First-principles data

Crystal; Symmetry; System; experiment; Functional; Result
zinc-blende ZnO; -; -; ZnO (P63mc): electron mass 0.25 m_e (bare mass, polaron effect removed, cyclotron resonance); rSCAN; CBM effective mass 0.18 mₑ
NaNCO; R3m, No. 160; -; -; WC; hole conductivity effective mass (directional harmonic mean) 2.525 mₑ
tetragonal rutile SnO₂; -; -; volume 11.91 Å³/atom (diffraction); PBE; mean atomic volume 12.5 A^3/atom
Cs2AgSbCl6 double perovskite; Fm-3m; at 6 GPa; -; LDA; CBM effective mass 0.34 mₑ
TiSi₃C₄; P4̄m2, No. 115; -; -; PBEsol; Debye temperature derived from elastic moduli 788.0 K
CdPb₂S₂Se; I4/mmm, No. 139; -; -; PBEsol; heat of formation -0.52 eV per atom
tetragonal PbTiO₃; -; (001) biaxial strain, ε = +2.4%; -; HSE06; calculated band gap 2.87 eV
NaTiSe₂; R3̄m, No. 166; -; -; r2SCAN; "density of electronic states g(E) within roughly 0.2 eV on either side of the Fermi level 0.316 states/eV per atom; average band velocity magnitude at EF 2.396 10⁵ m/s; spin polarization P close to the Fermi level 85.81 %; highest spin moment of any atom 0.811 μB"